Task: estimate the r2SCAN meta-GGA result for Ta2TiCo9 (P-3m1, No. 164) (ε_biax = -1.5% in the (0001) plane).
Answer: strain normal to the (0001) plane 0.777 %

Task: estimate the r2SCAN meta-GGA result for pyrite-type PtSb2 (-2.25% biaxial strain in (001), no Poisson relaxation).
Answer: lowest optical phonon at the zone centre (negative if imaginary) 81.25 cm⁻¹

Task: estimate the DFT (PBEsol) result for CsRbLi2S2 (P4mm, No. 99).
Answer: elastic constant C13 15.54 GPa, elastic constant C33 28.68 GPa, elastic constant C44 12.37 GPa, Poisson's ratio (Hill average) 0.235, longitudinal speed of sound in a polycrystal 3.551 km/s and transverse speed of sound in a polycrystal 2.090 km/s

Task: estimate the vdW-DF-cx result for HfV2N (P4/nmm).
Answer: formation energy -1.08 eV per atom

Task: estimate the BLYP result for Al2GaPO7 (Cm).
Answer: mean electronic relative permittivity 2.986 and long-wavelength refractive index (mean over directions) 1.728

Q: What does r2SCAN meta-GGA give for KSnAs (P3m1)?
A: The electron effective mass is 0.11 electron masses.

Task: estimate the optB86b-vdW result for AgBiOSe (P4/nmm, No. 129) (ε_biax = -3% in the (110) plane).
Answer: calculated band gap 0.24 eV
When unstrained AgBiOSe (P4/nmm) is measured, the band gap is 0.96 eV (powder, optical characterization).

Q: What does OFR2 give for FeGeN2 (P63/mmc, No. 194)?
A: The magnetic moment is 0.45 μB per atom.

Task: estimate the DFT (PBEsol) result for Ca2ZnNiRu (Cm, No. 8).
Answer: magnetic moment 0.11 μB per atom

Q: What does DFT-LDA give for Ga4AlAs2Sb3 (Cm, No. 8)?
A: The calculated band gap is 0.37 eV.

Task: estimate the PET-OMat-S (machine-learned potential) result for Pd4InGaAl4 (C2/m, No. 12).
Answer: bulk modulus 113 GPa

Q: What does PET-MAD-S 1.6 (machine-learned potential) give for KLaTe2 (R-3m)?
A: The elastic constant C44 is 17.21 GPa, the Poisson's ratio (Hill average) is 0.237, the longitudinal speed of sound in a polycrystal is 3.151 km/s, the transverse speed of sound in a polycrystal is 1.850 km/s and the elastic Debye temperature is 180.0 K.

Q: What does r2SCAN meta-GGA give for BaCaSn (P4/nmm, No. 129)?
A: The electron effective mass is 0.17 electron masses.

Task: estimate the HISS+SOC result for La2Si3 (Imm2, No. 44).
Answer: calculated band gap 0.00 eV

Q: What does PBEsol+SOC give for GePb2 (P3m1, No. 156)?
A: The density of states within about 0.4 eV of the Fermi level is 0.266 states/eV per atom.

Q: What does DFT (PBEsol) give for PdAu2Sn4 (R-3m, No. 166) (remark: without LO-TO splitting)?
A: The highest zone-center phonon is 181 cm⁻¹.